Calculated properties

Calculations on La₃Ru₂Ge₃ (C2/m) with PBEsol yield a cell volume per atom of 22.5 Å3/atom.

Calculations on VFe₂Al (Fm3̄m) (-1% (001) biaxial strain) with SCAN yield a cell volume per atom of 11.0 Å3/atom.

Calculations on Ge₅SnS₅Se (P3m1) (under 6 GPa) with MS-B86bl yield a cell volume per atom of 19.3 Å3/atom.

Measurements on unstrained C3H5N9 (P-1) find a volume of 9.92 Å³/atom (150 K, diffraction). With r2SCAN+D3(BJ), we obtain for C3H5N9 (P-1) (-1.5% biaxial strain in the (001) plane) a cell volume per atom of 9.4 Å3/atom.

Calculations on C22H15I2O6P (P1) with SevenNet-0+D3(BJ) (machine-learned potential) yield a cell volume per atom of 11.6 Å3/atom.

Calculations on Na₂MgCl₂Br₂ (Cmmm) with PBEsol yield a cell volume per atom of 25.6 Å3/atom.

With r2SCAN+D3(BJ), we obtain for C₂H₆N₁₀S₂ (P1̄) (+0.5% (001) biaxial strain) a cell volume per atom of 10.5 Å3/atom.

With PBEsol, we obtain for GaBN₂ (P4̄m2) (-1% uniaxial strain parallel to [110]) a cell volume per atom of 8.3 Å3/atom.

Calculations on Ba₂AcLaO₄I₂ (Pm) (Amm2 atomic arrangement with 76% mixed pairs) with HSE06 yield a cell volume per atom of 27.3 Å3/atom.

With r²SCAN, we obtain for Sc₃IrZn₂ (I4/mmm) (I4/mmm atomic arrangement with 67% mixed pairs) a cell volume per atom of 17.7 Å3/atom.

With rev-vdW-DF2, we obtain for Ca₂MnI₆ (P3̄1m) (under 0.5 GPa) a cell volume per atom of 36.6 Å3/atom.

Calculations on ordered Mg₀.₂Cd₀.₈S₀.₆Se₀.₄ (R3m) with PET-OMAD-S (machine-learned potential) yield a cell volume per atom of 25.7 Å3/atom.

Calculations on Nb₂Pd₃Ag (P4mm) with LDA yield a cell volume per atom of 15.5 Å3/atom.

With LDA, we obtain for SrNbB4 (P6/mmm) a cell volume per atom of 10.7 Å3/atom.

Calculations on Ca₂Pd₆Ga (C2/m) (-1% uniaxial strain parallel to [100]) with PET-OMAD-S (machine-learned potential) yield a cell volume per atom of 17.6 Å3/atom.

In the lab, La3S4 (I-43d) shows a volume of 23.76 Å³/atom (diffraction). Calculations on La₃S₄ (R3̄m) with rVV10 yield a cell volume per atom of 28.7 Å3/atom.

In the lab, K5AuP2 (P63/mmc) shows a volume of 32.18 Å³/atom (diffraction). Calculations on K₅AuP₂ (R3̄m) with MACE-MPA-0 (machine-learned potential) yield a cell volume per atom of 30.1 Å3/atom.

Calculations on Sc3Sb2Se (Immm) with optB88-vdW yield a cell volume per atom of 24.0 Å3/atom.

Experimentally, unstrained SnSe (Fm-3m) has a volume of 27.27 Å³/atom (diffraction). Calculations on alpha-tin monoselenide (-0.75% uniaxial strain parallel to [001]) with r2SCAN+rVV10 yield a cell volume per atom of 27.3 Å3/atom.

Calculations on ordered Cd₀.₅Zn₀.₅Se (P3m1) with PBEsol+D3(BJ) yield a cell volume per atom of 24.3 Å3/atom.

Calculations on PtAu (Pm3̄m) with r²SCAN yield a cell volume per atom of 16.4 Å3/atom.

With PET-MAD-S 1.6 (machine-learned potential), we obtain for La₄GeAsTe₂ (P2/m) (+1% (010) biaxial strain) a cell volume per atom of 32.8 Å3/atom.

With TM, we obtain for Pd3Au (Cmmm) a cell volume per atom of 15.3 Å3/atom.

Experimentally, unstrained C7H7ClO4 (P-1) has a volume of 10.36 Å³/atom (120 K, diffraction). Calculations on C₇H₇ClO₄ (P1̄) (+3% (010) biaxial strain) with HSE06+D3 yield a cell volume per atom of 10.7 Å3/atom.